compound  space group  system  experiment  method  remark  highest optical phonon frequency at Γ [cm⁻¹]
B2PN  R3m  -  -  r2SCAN  without LO-TO splitting  988
hexagonal Co5Cr  P-62m, #189  at the lattice parameters of CrIr5  -  PBEsol  doubtful; without LO-TO splitting  169
monoclinic Sn2Sc6SiTe3  C2/m, #12  under 1.5 GPa  -  PET-OMAD-S (machine-learned potential)  without LO-TO splitting  324
VPd2Pt  P4/mmm  -1.6% biaxial strain in the (100) plane  -  r2SCAN  without LO-TO splitting  223
tetragonal MgRuSc2  P4/mmm, #123  under 1.5 GPa  -  r2SCAN  without LO-TO splitting  290
rhombohedral GaAl2Lu2N5  R-3m, #166  -  -  r2SCAN  without LO-TO splitting  729
rhombohedral Zn3CuSc2  R-3m, #166  -  -  PBEsol  without LO-TO splitting  272
AgCuGa2O4  P-6m2  at 3 GPa  -  r2SCAN  without LO-TO splitting  757
SrZnO2  R-3m  +1% biaxial strain in the (10-10) plane  -  r2SCAN+D4  without LO-TO splitting  762
orthorhombic Ru3CoY2P4  C222, #21  -  -  r2SCAN  without LO-TO splitting  420
wurtzite beryllium telluride  -  -  BeTe (F-43m): highest zone-centre phonon = 461 cm⁻¹ (film, Raman scattering)  r2SCAN  without LO-TO splitting  502
antiperovskite PtMn3N  Pm-3m, #221  at the lattice parameters of Mn3CuN  -  HSE06  without LO-TO splitting  621